When CdZnS$_2$(100) (P$\bar{4}$m2) (d$_{slab}$ = 5.9 Å) is calculated with GGA-PBEsol, the electron affinity is 3.9 eV. We ran HISS on Sr$_2$YS$_3$(11$\bar{2}$0) (P$\bar{3}$m1) (d$_{slab}$ = 8.1 Å) and found that its work function is 1.9 eV. We ran r2SCAN+D3(BJ) on a silicon-on-antimony substitution (SiSb) (3-fold site) in stibnite antimony trisulfide (on 1 of 16 sublattice sites) and found that its net spin moment of the cell is 1 μB and its largest spin moment on one atom is 0.262 μB. When Pt$_4$Ag$_2$Se$_7$S (C2) (dopants on nearby sites) is calculated with TM, the density of states within about 0.4 eV of the Fermi level is 0.476 states/eV per atom. We ran HSE on the (10$\bar{1}$0) face of SrNiO$_3$ (strontium nickelate) (P6$_3$mc) (d$_{slab}$ = 4.6 Å) and found that its electron affinity is 2.1 eV. We ran r²SCAN on the (100) surface of AgSbSe3 (C2/m) (20.4 Å film) and found that its density of states within about 0.2 eV of the Fermi level is 0.516 states/eV per atom. When the (110) surface of SrCa3Ge2 (Pmc21) (12.8 Å film) is calculated with HSE, the ionization potential is 2.5 eV. When the (110) face of TiSe (titanium monoselenide) (Pnma) (d$_{slab}$ = 9.0 Å) is calculated with GGA-PBEsol, the surface energy is 1.5 J/m². When MgRh$_4$Ge$_6$ (I$\bar{4}$2m) is calculated with GGA-PBEsol, the elastic constant C33 is 263.6 GPa, the elastic constant C44 is 71.70 GPa, the Poisson's ratio (Hill average) is 0.297, the longitudinal speed of sound in a polycrystal is 5.517 km/s, the transverse speed of sound in a polycrystal is 2.966 km/s and the elastic Debye temperature is 384.4 K. We ran r²SCAN on a silicon-on-gallium substitution (SiGa) (site 1 of 3) in FeGa (R$\bar{3}$m) (on 1 of 13 sublattice sites) and found that its substitution energy is -0.7 eV. When In$_4$GaAs$_4$Sb (I$\bar{4}$m2) is calculated with MACE-MPA-0 (machine-learned potential), the volume is 30 Å³ per atom. We ran GGA-PBEsol on a copper-on-zinc substitution (CuZn) in SrAu$_2$ZnSn (I$\bar{4}$m2) (on 1 of 5 sublattice sites) and found that its substitution energy is 0.5 eV. We ran r²SCAN on a boron-on-carbon substitution (BC) (site 3 of 3) in Hf$_4$Ti$_3$C$_3$N$_4$ (R3m) (x_B = 16.7%) and found that its density of states within about 0.4 eV of the Fermi level is 0.297 states/eV per atom. We ran r²SCAN on a film, in (100) orientation, of Ba$_3$Pd$_7$In$_2$ (≈14-Å-thick layer with the outermost In substituted by Mg, indices in the ordered crystal's lattice basis) (remark: doubtful: a label or description may not fit the structure that was computed) and found that its density of states within about 0.2 eV of the Fermi level is 0.402 states/eV per atom. We ran r²SCAN on Zr3AlN (Cmcm) and found that its energy of formation is -1.1 eV per atom. When RbAuS$_2$O$_8$ (P$\bar{1}$) is calculated with HSE, the lattice constant a is 4.273 Å, the lattice constant b is 5.218 Å and the lattice constant c is 8.942 Å. Experimentally, it has a = 4.236, b = 4.975, c = 8.89 Å (single crystal, single-crystal diffraction, on the paper's own axes). We ran r2SCAN+D3(BJ) on a two-dimensional crystal of GaAlSeS (P$\bar{3}$m1) (4L) and found that its electron affinity is 4.4 eV. We ran r2SCAN+rVV10 on an iridium-on-tantalum substitution (IrTa) (next to 3 N and 3 O) in TaNO (C2/m) (on 1 of 12 sublattice sites) (remark: doubtful) and found that its calculated widest gap near the Fermi level is 1.049 eV. As measured, undoped TaNO (C2/m) has a band gap of 2.03 eV (powder, optical). We ran PET-OMAD-S (machine-learned potential) on ZnSiAsP (I2$_1$2$_1$2$_1$) and found that its elastic Debye temperature is 410.8 K. We ran MACE-MPA-0 (machine-learned potential) on TiSiO$_4$ (titanium orthosilicate) (P2$_1$/c) and found that its energy of formation is -2.9 eV per atom. We ran PET-OMAD-S (machine-learned potential) on a sodium-on-tantalum substitution (NaTa) in TaSi$_2$ (tantalum disilicide) (P3$_2$12) (on 1 of 9 sublattice sites) and found that its substitution energy is 3.9 eV. We ran GGA-PBEsol on Ru substituting for Al in rhombohedral LaAlO3 (R-3c) (1 in 8) and found that its net spin moment of the cell is 1 μB and its largest spin moment on one atom is 0.609 μB. We ran r²SCAN on a neutral missing bismuth atom (VBi) (site 1 of 2) in Bi$_2$InFeO$_6$ (R3) (calculated in a cell of 30 atoms) and found that its net spin moment of the cell is 12 μB and its largest spin moment on one atom is 4.048 μB. When the (001) surface of CaNi4Sn6 (I-42m) (4.7 Å film) is calculated with r2SCAN+rVV10, the surface energy is 1.0 J/m².